Calculated properties

- rock salt CaS: DFT-r2SCAN bulk modulus 61 GPa; vs observed: bulk modulus 64 GPa (high-pressure equation of state)
- Nd4Ti3O12 in No. 148: DFT-r2SCAN bulk modulus 175 GPa
- Ce2PON in P3m1: DFT-r2SCAN bulk modulus 125 GPa
- Sc2ZrTiN4 in No. 139: DFT-r2SCAN bulk modulus 244 GPa